Computed values

* germanium, freestanding sheet: WC theoretical band-gap energy 0.00 eV
* SiO2 (P6222), +2.4% shear strain between [0001] and [11-20]: HSE06@PBE theoretical band-gap energy 7.43 eV; vs measured: unstrained SiO2 (α-quartz, P3121): band gap 8.9 eV
* Sr7CaHf8O24 (Pm-3m): DFT (PBE) theoretical band-gap energy 3.73 eV
* Ru2Cu2Al (I4/mmm): WC theoretical band-gap energy 0.00 eV
* BeZnO2 (P3m1): GW (G0W0 from PBE) theoretical band-gap energy 3.96 eV
* In3Na5O4 (C2/m): TPSS theoretical band-gap energy 0.00 eV
* NaNO2 (Imm2), -3.6% biaxial strain in the (100) plane, other dimensions held: DFT (PBEsol) theoretical band-gap energy 2.34 eV; vs measured: unstrained NaNO2 (Imm2): optical gap 3.22 eV (77 K, optical absorption onset)
* TaMoN2 (C2/m), -1.6% uniaxial deformation along [010]: DFT (PBEsol) theoretical band-gap energy 0.00 eV
* Hf2VCN2 (P3m1): TPSS theoretical band-gap energy 0.00 eV
* WCr3O12 (Pm), +1.5% isotropic strain within the (001) plane: rVV10 theoretical band-gap energy 1.13 eV
* ordered Mg0.5Zn0.5O (Cm), +2% (010) biaxial strain, out-of-plane dimension fixed: DFT (PBEsol) theoretical band-gap energy 1.58 eV; vs measured: Mg0.5Zn0.5O (alloy): band gap 4.5 eV (film)
* Ta3AlC2 MAX phase: SCAN theoretical band-gap energy 0.00 eV
* NbWMo2S8 (Cm): PBE+D3(BJ) theoretical band-gap energy 0.00 eV
* MgHfSi2O7 (C2), -2.4% isotropic strain within the (010) plane: HSE06@PBE theoretical band-gap energy 6.50 eV
* Ni4GeSi3 (Pm), +2% uniaxial strain along [010], other dimensions held: DFT (PBEsol) theoretical band-gap energy 0.00 eV
* copper aluminum ditelluride (P3m1), -2% isotropic strain within the (0001) plane: PBE0 theoretical band-gap energy 0.86 eV; vs measured: unstrained CuAlTe2 (I-42d): band gap 2.06 eV
* Ta2Nb4CN2 (C2), uniaxial [001] strain of +1%, laterally clamped: SCAN theoretical band-gap energy 0.00 eV
* VMo3S8 (P-6m2), lattice fixed to that of TaMo3S8: rev-vdW-DF2 theoretical band-gap energy 0.00 eV
* ordered Sn0.5Si0.5O2 (Pmn2_1), Pm site ordering, fraction of unlike pairs = 33%: mBJ theoretical band-gap energy 3.72 eV
* HfIr3Rh3As4 (Amm2), -1% isotropic strain within the (100) plane: DFT (PBEsol) theoretical band-gap energy 0.00 eV
* ordered Sr0.5Ca0.5F2 (R-3m), +3% (0001) biaxial strain, out-of-plane dimension fixed: GW (G0W0 from PBE) theoretical band-gap energy 9.93 eV
* ordered NaCl0.5I0.5 (R-3m): DFT-LDA theoretical band-gap energy 2.98 eV
* cubic perovskite potassium manganese fluoride (Pm-3m): TPSS theoretical band-gap energy 2.69 eV
* GeSi2O6 (C2), -4.5% isotropic strain within the (001) plane: HSE06@PBE theoretical band-gap energy 6.76 eV